{"compound": "BaSrOTe", "space_group": "P4/mmm", "method": "PBE", "lowest optical-branch frequency at the BZ center (negative for an imaginary mode) [cm^-1]": -158.1}
{"compound": "TiSn2S4Se2", "space_group": "P3m1", "method": "optB86b-vdW", "remark": "doubtful: the gap is so narrow that the bands may be crossed or inverted", "calculated smallest valence-to-conduction band gap at the same k-point [eV]": 0.287}
{"compound": "ZrPtPd2Si4 (zirconium platinum palladium silicide)", "space_group": "Pm", "system": "under 8 GPa pressure", "method": "PBEsol", "mean atomic volume [Å^3/atom]": 14.5}
{"compound": "HfGeO4", "space_group": "P-4m2", "method": "PBE", "conduction-band effective mass [m₀]": 0.26}
{"compound": "In5GaSb6 (indium gallium antimonide)", "space_group": "Pm", "method": "PET-OMat-S (machine-learned potential)", "formation energy per atom [eV atom⁻¹]": -0.11}
{"compound": "6H-silicon carbide", "method": "LDA", "calculated smallest valence-to-conduction band gap at the same k-point [eV]": 3.085, "experiment": "SiC (3C, F-43m): smallest direct gap = 6.0 eV (298 K)"}
{"compound": "CsCrF3", "space_group": "C2/m", "method": "PBEsol", "total magnetic moment per atom [μ_B/atom]": 0.80}
{"compound": "HfZrVRe3 intermetallic", "space_group": "P63mc", "system": "(0001)-plane biaxial strain: +1.5%", "method": "LDA", "mean density of states in a window of roughly ±0.4 eV centred on EF [states/eV per atom]": 0.810}
{"compound": "Pb2SeTe", "space_group": "Pm", "system": "-3% biaxial strain in the (010) plane", "method": "PET-MAD-S 1.6 (machine-learned potential)", "mean atomic volume [Å^3/atom]": 31.3}
{"compound": "TiGeO4", "space_group": "Cmmm", "system": "(100) biaxial strain, ε∥ = +2%, ε⊥ = 0", "method": "B3LYP", "calculated band-gap energy [eV]": 2.89}
{"compound": "TiHf2CN2", "space_group": "Imm2", "method": "PET-OMAD-S (machine-learned potential)", "lowest optical-branch frequency at the BZ center (negative for an imaginary mode) [cm^-1]": 143.3}
{"compound": "MoCrNi2 intermetallic", "space_group": "P4/mmm", "method": "PBE", "remark": "doubtful", "mean atomic volume [Å^3/atom]": 12.2}
{"compound": "ordered Sc0.75In0.25N", "space_group": "Pmmm", "method": "PBEsol", "Hill shear modulus [GPa]": 137.2, "Young's modulus E in the Hill approximation [GPa]": 336.2, "Poisson's ratio νH in the Hill approximation": 0.225, "polycrystalline longitudinal sound velocity [km s⁻¹]": 8.378, "shear sound speed (polycrystalline) [km s⁻¹]": 4.989}
{"compound": "LaYPt4Pb4 intermetallic", "space_group": "P4mm", "method": "PET-MAD-S 1.6 (machine-learned potential)", "formation energy per atom [eV atom⁻¹]": -0.56}
{"compound": "CsBSe3", "space_group": "P21/c", "method": "PBEsol", "a [Å]": 7.523, "unit-cell parameter b [Å]": 12.68, "c-axis lattice parameter [Å]": 6.167, "crystallographic density Dx [g/cm3]": 4.463, "⟨dNN⟩ [Å]": 2.360, "conventional-cell β [degrees]": 105.6, "experiment": "a = 7.57, b = 12.791, c = 6.171 Å (X-ray diffraction, on the paper's own axes)"}
{"compound": "ZrNiSi2 (zirconium nickel silicide)", "space_group": "Pmn21", "method": "PBE", "mean atomic volume [Å^3/atom]": 14.5}